First-principles data

In experiments on unstrained SiC (3-layer polytype, F-43m), the highest zone-centre phonon is 795 cm⁻¹ (Raman). PBEsol predicts that 10H-silicon carbide in P3m1 (+1% uniaxial strain parallel to [0001]) (remark: without LO-TO splitting) has a highest optical phonon frequency at Γ of 927 cm-1. SevenNet-0 (machine-learned potential) gives La2AsSe in P4/mmm a bulk modulus B0 of 69 GPa. PBEsol gives Y₃ScO₆ (yttrium scandium oxide) in R-3 (+2% uniaxial strain parallel to [11-20]) an elastic strain energy of 3.183 meV per atom and a uniaxial stress (tension positive) of 3.691 GPa. PET-OMAD-S (machine-learned potential) predicts that Cs₄Bi₃SbN₄ in Cm has a polycrystalline shear modulus in the Voigt-Reuss-Hill approximation of 6.27 GPa, a Young's modulus (Voigt–Reuss–Hill average) of 15.28 GPa, a highest Γ-point phonon frequency of the simulation cell of 2071 cm-1, a ΔH_mix relative to CsBiN (C2/m) and CsSbN (C2/m) of -0.332 meV per atom, a Poisson's ratio (Voigt–Reuss–Hill average) of 0.218 and a polycrystalline longitudinal sound velocity of 1.874 km/s. In the lab, MgTi2O5 (Cmcm) shows a band gap of 3.6 eV (298 K). HSE06 predicts that magnesium dititanate (MgTi₂O₅) in Pmmn has a calculated band gap Eg of 4.86 eV. LDA predicts that La2Mn2O3S2 in I4/mmm has an electron effective mass of 0.76 m₀. OFR2 predicts that the Ta-Pt compound TaPt₃ in Pm-3m has a formation enthalpy of -0.54 eV/atom. PBEsol predicts that NaYIn2Cl6 in R3 has a cell volume per atom of 28.9 Å³/atom. r2SCAN predicts that SrMgSi₄ (strontium magnesium silicide) in P6/mmm has a formation enthalpy of -0.06 eV/atom. MACE-MPA-0 (machine-learned potential) gives Mg₂ScTaO₆ (magnesium scandium tantalum oxide) in R3 a min. optical phonon freq. at Γ (imag. as negative) of 185.2 cm-1. SevenNet-l3i5 (machine-learned potential) predicts that GdCuMnGe₂ (gadolinium copper manganese germanide) in I-4m2 (-1.2% (100) biaxial strain) has an elastic strain energy of 1.771 meV per atom and a mean in-plane stress σ∥ (positive = tensile) of -1.386 GPa. PBEsol gives KInSiGeO₆ in C2 an electron effective mass of 0.38 m₀. r²SCAN+D3(BJ)-ATM gives Mg2Cd3S5 in Imm2 (-1% biaxial strain in the (100) plane) a calculated band gap Eg of 2.30 eV. r2SCAN predicts that Zn5Se3STe in Cm (+1% biaxial strain in the (001) plane) (remark: without LO-TO splitting) has a highest optical phonon frequency at Γ of 302 cm-1. TM predicts that the Ni-Al-Sn compound NiAl₄Sn in P4/mmm has a DOS within ~0.2 eV of EF of 0.327 states/eV per atom. BEEF-vdW gives InBrI2 in Cm a cell volume per atom of 48.8 Å³/atom. evGW@r²SCAN predicts that Ba3Bi4O9 in R32 has a calculated band gap Eg of 2.34 eV. PET-OMat-S (machine-learned potential) gives CdRuPdIn in F-43m a polycrystalline longitudinal sound velocity of 4.424 km/s, a transverse wave speed cT in a polycrystalline solid of 2.231 km/s and a θD from the mean sound velocity of 288.4 K. r2SCAN gives Ru2GeSn in P4/mmm a DOS within ~0.2 eV of EF of 0.203 states/eV per atom, a mean carrier speed at the Fermi energy of 6.410 10⁵ m/s, a ħω_p (directional average) of 4.848 eV, an in-plane Drude plasma frequency of 4.998 eV, a Drude plasma energy ħω_p along the c axis of 4.533 eV and a product of resistivity and electron mean free path, averaged over directions of 18.84 10⁻¹⁶ Ω m². r2SCAN predicts that LaAgCdSb₂ (lanthanum silver cadmium antimonide) in P3m1 has a calculated band gap Eg of 0.50 eV. r²SCAN+D3(BJ) predicts that Ra₂MgCaSe₄ (radium magnesium calcium selenide) in P2/m has a min. optical phonon freq. at Γ (imag. as negative) of 44.18 cm-1, a direction-averaged optical dielectric constant of 5.347 and a static refractive index n(0) averaged over directions of 2.312. PBEsol predicts that the Nb-Mo compound Nb₂Mo₃ in R-3m (2 GPa) (remark: without LO-TO splitting) has a highest optical phonon frequency at Γ of 252 cm-1. PBEsol gives copper scandium oxide (CuScO₂) in C2/m (remark: doubtful: it relaxed to a cell whose proportions differ from the given one's by over 8%) an elastic constant C44 of 18.80 GPa, a highest Γ-point phonon frequency of the simulation cell of 693.2 cm-1, a Poisson's ratio (Voigt–Reuss–Hill average) of 0.359, a polycrystalline longitudinal sound velocity of 6.737 km/s, a transverse wave speed cT in a polycrystalline solid of 3.160 km/s and a θD from the mean sound velocity of 455.0 K. LDA gives the Ti-In compound Ti₃In in I4/mmm (-1% uniaxial strain parallel to [001]) a min. optical phonon freq. at Γ (imag. as negative) of 137.0 cm-1. HSE03 gives Ga₂AlP₂As in P-3m1 (6 GPa) a min. optical phonon freq. at Γ (imag. as negative) of 91.46 cm-1. r2SCAN predicts that α-LiMgP has an average lattice thermal conductivity at room temperature of 12.63 W/m-K and a κl,avg (300 K, no isotope scattering) of 13.11 W/m-K. AM05 gives Sc₂AsSe in P6₃/mmc (remark: doubtful: it includes the strain energy of another functional's geometry) a formation enthalpy of -1.62 eV/atom. r2SCAN gives AlBiO4 in P3121 (remark: without LO-TO splitting) a highest optical phonon frequency at Γ of 856 cm-1. PBEsol gives Al₃P₂N in P-4m2 an electron effective mass of 0.35 m₀. r2SCAN gives the Cu-Sn-Bi compound CuSnBi in F-43m a bulk modulus B0 of 67 GPa. r²SCAN+D3(BJ) gives Sn₂TiSe₆ (tin titanium selenide) in R-3 a cell volume per atom of 25.1 Å³/atom. PBEsol predicts that Li₂HgBr₂I₂ in P1 has a bulk modulus B0 of 12 GPa.